We ran r2SCAN+rVV10 on CrSn4O11 (chromium tin oxide) in P-1 and found that its density is 5.68 g/cm³, its energy above competing phases is 93 meV/atom and its cohesive energy is 4.86 eV/atom.
We ran HSE on LiMg15Al2Te18 (lithium magnesium aluminum telluride) in P-1 and found that its calculated band gap is 2.93 eV.
We ran r²SCAN on Pb3Zr2TiO12 (lead zirconium titanium oxide) in Pc and found that its electronic permittivity by r2SCAN is 6.03.
We ran r2SCAN+rVV10 on CuGe2SiSbTe in P3m1 and found that its density is 5.43 g/cm³, its energy above competing phases is 78 meV/atom, its cohesive energy is 3.71 eV/atom and its states at Fermi level is 0.15 per eV per atom.
We ran a search for hops corrected in HSE06 (with a learned potential, which alone relaxed some or all structures) on ScBO3 in C2/c (ion: Cu, by: interstitial, directions: 1) (remark: here with no correction for the supercell's size) and found that its migration barrier for interstitial Cu along the easiest path, by HSE06 is 1.80 eV.
We ran r²SCAN on Cu3Se (copper selenide) in I-43d and found that its volume is 14.7 Å³/atom.
We ran GGA-PBEsol on LaRuIrSi2 (lanthanum ruthenium iridium silicide) in I-4m2 and found that its shear modulus is 96 GPa and its Young's modulus is 238 GPa.
We ran r²SCAN on Mn9Ge (manganese germanide) in P4/m and found that its shear modulus is 55 GPa and its Young's modulus is 134 GPa.
We ran r2SCAN+rVV10 on the (100) face of ordered Mg0.5Cd0.5S in P4_12_12 and found that its ionization energy is 6.66 eV.
We ran HSE on NaNbO3 (sodium niobium oxide) in P-1 and found that its calculated least direct gap is 5.20 eV. Measurements on NaNbO3 (Pbcm) find a smallest direct gap of 4.45 eV (295 K, spectroscopic ellipsometry).
When the (101) face of Hf3Au4Sn4 intermetallic in Pmn2_1 is calculated with r²SCAN, the surface energy is 1.05 J/m2.
When Li3InV2O8 in R3 (start: r²SCAN) is calculated with G0W0 from r2SCAN, the least direct gap by G0W0 from r2SCAN is 5.89 eV and the excess of the least direct gap over the band gap by G0W0 from r2SCAN is 0.05 eV.